According to LAK, rhombohedral BiI3 has a V/N of 46.7 Å³ per atom. In the lab, it shows a volume of 42.23 Å³/atom (diffraction).
According to PBEsol, at 300 K with vibrations, on the crystal relaxed again in that, BaTiSi3O9 (P-6c2) has a V/N of 13.5 Å³ per atom. Measurements on it find a volume of 13.31 Å³/atom (diffraction).
According to r2SCAN, at 300 K with vibrations, huanzalaite (MgWO4) has a V/N of 11.1 Å³ per atom. As measured, it has a volume of 10.98 Å³/atom (diffraction).
According to r2SCAN0, cotunnite (PbCl2) has a V/N of 26.7 Å³ per atom. In experiments on PbCl2 (Pnma), the volume is 25.91 Å³/atom (diffraction).
At the r2SCAN+rVV10 level, Na2CdGe2S6 (Cc) shows a V/N of 23.7 Å³ per atom. Experimentally, it has a volume of 23.93 Å³/atom (293 K, diffraction).
At the HSE06 hybrid DFT level, hexagonal P4O10 (R3c) (remark: it relaxed far from the starting structure) shows a V/N of 18.3 Å³ per atom. Experiment gives P4O10 (R3c) a volume of 14.59 Å³/atom (diffraction).
At the AM05 level, perovskite NaOsO3 shows a V/N of 10.8 Å³ per atom.
At the vdW-DF-cx level, perovskite TbMnO3 shows a V/N of 11.2 Å³ per atom. Measurements on it find a volume of 11.49 Å³/atom (diffraction).
According to GGA-PBE, EuAuSb (P63/mmc) has a V/N of 27.1 Å³ per atom. As measured, it has a volume of 26.70 Å³/atom (diffraction).
According to PBE0, Ni2TiIn (Fm-3m) has a V/N of 13.9 Å³ per atom.
According to r2SCAN meta-GGA, melilite-type Sr2CdGe2OS6 has a V/N of 24.3 Å³ per atom.
According to vdW-DF3-opt2, NaCl-type SrSe has a V/N of 30.2 Å³ per atom. Experimentally, SrSe (Fm-3m) has a volume of 30.23 Å³/atom (diffraction).
At the GGA-PBEsol level, B20 PtAl shows a V/N of 14.4 Å³ per atom.
At the revTPSS level, chalcopyrite AgFeSe2 (I-42d) shows a V/N of 23.5 Å³ per atom.
According to revPBE, Cs3Sb2Br9 (P-3m1) has a V/N of 45.8 Å³ per atom. In experiments on it, the volume is 37.80 Å³/atom (diffraction).
At the BEEF-vdW level, orthorhombic Ag2SO4 (Fddd) shows a V/N of 14.9 Å³ per atom. Experimentally, it has a volume of 13.40 Å³/atom (diffraction).
At the BLYP level, SmPO4 (P2_1/c) shows a V/N of 12.6 Å³ per atom. In the lab, it shows a volume of 11.76 Å³/atom (diffraction).
At the rev-vdW-DF2 level, PbCuAsS3 (Pmn21) shows a V/N of 22.6 Å³ per atom. In the lab, it shows a volume of 22.44 Å³/atom (diffraction).
At the optB86b-vdW level, α-Ta2C (P-3m1) shows a V/N of 13.8 Å³ per atom. In experiments on it, the volume is 13.77 Å³/atom (293 K, diffraction).
According to vdW-DF-cx, KNbO3 (Pm-3m) has a V/N of 12.8 Å³ per atom. As measured, KNbO3 (P4mm) has a volume of 12.98 Å³/atom (diffraction).
At the GGA-PBE level, HgIn2S4 (Fd-3m) shows a V/N of 24.1 Å³ per atom. In experiments on HgIn2S4 (Fd-3m), the volume is 22.57 Å³/atom (diffraction).
According to PBE+D3, orthorhombic Bi2S3 has a V/N of 24.3 Å³ per atom. As measured, it has a volume of 25.36 Å³/atom (diffraction).
At the HSEsol level, HfAu (P4/nmm) shows a V/N of 18.9 Å³ per atom.
At the AM05 level, Ni31Si12 (P321) shows a V/N of 10.6 Å³ per atom. In experiments on it, the volume is 11.01 Å³/atom (diffraction).
At the r2SCAN meta-GGA level, Tl (P63/mmc) shows a V/N of 30.1 Å³ per atom. Experimentally, it has a volume of 28.57 Å³/atom (297 K, diffraction).
At the HSEsol level, Mg2Cu (Fddd) shows a V/N of 17.8 Å³ per atom. In experiments on Mg2Cu (Fddd), the volume is 18.22 Å³/atom (diffraction).
According to r2SCAN meta-GGA, UB4 (P4/mbm) has a V/N of 10.1 Å³ per atom. Experiment gives UB4 (P4/mbm) a volume of 9.97 Å³/atom (diffraction).
At the vdW-DF2 level, NdB4 (P4/mbm) shows a V/N of 11.2 Å³ per atom. In experiments on NdB4 (P4/mbm), the volume is 10.56 Å³/atom (diffraction).
According to r2SCANh, antiferroelectric orthorhombic NaNbO3 (Pbcm) has a V/N of 11.8 Å³ per atom. Measurements on NaNbO3 (Pbcm) find a volume of 11.89 Å³/atom (diffraction).
According to HSEsol, La4FeSb2Se10 (Pbcm) has a V/N of 24.6 Å³ per atom. Experiment gives La4FeSb2Se10 (Pbcm) a volume of 25.19 Å³/atom (293 K, diffraction).
According to GGA-PBE, alpha-Bi2O3 (P2_1/c) has a V/N of 17.3 Å³ per atom. In experiments on Bi2O3 (P21/c), the volume is 16.51 Å³/atom (diffraction).
At the PBE+D3 level, galenobismutite (PbBi2S4) shows a V/N of 24.6 Å³ per atom. Measurements on it find a volume of 25.19 Å³/atom (diffraction).